Simulation summary

4Ha-Se2Ta, I_Se (site 1 of 4), sublattice concentration 1/24 by SCAN+rVV10 → DOS near E_F (about ±0.4 eV) 0.619 states/eV per atom
Ag14SnGe (space group Amm2), neutral Ag vacancy (site 3 of 7), 32-atom cell, from the pure elements by DFT-PBEsol → E_f 0.83 eV
CuP4(010) slab (space group P2_1/c), 9.7 Å thick film by DFT-HSE06 (remark: doubtful: it includes the strain energy of another functional's geometry) → γ_surf 0.58 J/m²
Cl4FeLi(100) slab (space group I-4), 8.4 Å thick film by DFT-r2SCAN → magnetization M 0.83 μB/atom
Ti4Mo (space group P21/m), (010) surface, 4.4 Å film by rev-vdW-DF2 → DOS near E_F (about ±0.2 eV) 1.325 states/eV per atom
BaO3Ti(001) slab (space group C2/m), 18.1 Å thick film by DFT-HSE06 → calculated direct gap E_g,dir 4.878 eV; vs observed: bulk BaO3Ti (tetragonal, P4mm): smallest direct gap = 3.05 eV (single crystal, 298 K, from k^2 extrapolation, optical absorption edge)
ordered K0.6Na0.4I (space group Immm) by DFT-HSE06 → calculated energy band gap 4.66 eV
ordered In0.2Ga0.8P (space group R3m) by DFT-PBEsol → a-axis length 3.905 Å, c-axis length 48.00 Å
ordered BiAl0.25Ga0.75O3 (space group P2) by DSH (remark: doubtful: the k-points may have missed a band edge, or a crossing of bands) → calculated energy band gap 3.89 eV
Al2S2Se2Sr (space group Cccm) by DFT-r2SCAN → CBM effective mass 0.67 m_0
TiCoP (space group Pnma), (010) surface, 7.0 Å film by r2SCAN+rVV10 → γ_surf 3.13 J/m²
Na5LaW4O16 (space group I41/a), Cd substituting for Na (6-fold site), 1 in 10 by DFT-HSE06 → calculated largest eigenvalue gap in the neighborhood of the Fermi level 4.186 eV, calculated E_LUMO − E_HOMO 1.134 eV, total magnetic moment per cell 1 Bohr magnetons, maximum spin magnetic moment on a single atom 0.242 Bohr magnetons
Rh4NiZn, (100) film, about 13 Å thick (on the ordered crystal's own axes) by DFT-HSE06 → DOS near E_F (about ±0.2 eV) 0.749 states/eV per atom
Cu2Pd3W (space group P4/mmm) by DFT (LDA) → DOS near E_F (about ±0.4 eV) 0.659 states/eV per atom
Ag7Au3In2 (space group P2/m) by DFT-PBEsol → DOS near E_F (about ±0.4 eV) 0.318 states/eV per atom
AsLaP(010) slab (space group P2_1/c), 13.4 Å thick film by DFT-HSE06 (remark: doubtful: it includes the strain energy of another functional's geometry) → γ_surf 0.81 J/m²
Ag2Cu5 (space group R-3m) by r2SCAN+D3(BJ)-ATM → E_f 0.12 eV/atom
HfRhRuZr(110) slab (space group F-43m), 4.6 Å thick film by HISS+SOC → DOS near E_F (about ±0.2 eV) 0.503 states/eV per atom
Mg14SbSi (space group P-6m2), O_i[0], 32-atom simulation cell, with respect to the elemental phases by DFT-PBEsol → E_f -4.54 eV
MgCdZn2O4 (space group I-4), neutral Zn vacancy (site 1 of 2), 32-atom cell by DFT-PBEsol → total magnetic moment per cell 2 Bohr magnetons, maximum spin magnetic moment on a single atom 0.361 Bohr magnetons
Ni2Se3(0001) slab (space group R-3c), 10.4 Å thick film by DFT-PBEsol → DOS near E_F (about ±0.4 eV) 0.640 states/eV per atom
Cu3Sn (space group I4/mmm), Ni_Cu (site 2 of 2), sublattice concentration 1/24 by DFT-HSE06 → substitution energy -0.37 eV
NbSe2Cl2 (space group P-1) by rVV10 → V/N 24.2 Å³/atom; vs observed: volume = 23.68 Å³/atom (diffraction)
NiV (space group Pnma), Ta_V (10-fold site), sublattice concentration 1/16 by DFT-PBEsol → DOS near E_F (about ±0.4 eV) 1.020 states/eV per atom